DFT-PBEsol predicts that Ti3Sb (No. 223) has an atomic volume of 17.1 Å³ per atom. Experimentally, Ti3Sb (Pm-3n) has a volume of 17.76 Å³/atom (diffraction).
r2SCAN+rVV10 predicts that CuY2Te (No. 63) has a modulus of rigidity (G) of 34 GPa and a Young's modulus of elasticity of 88 GPa.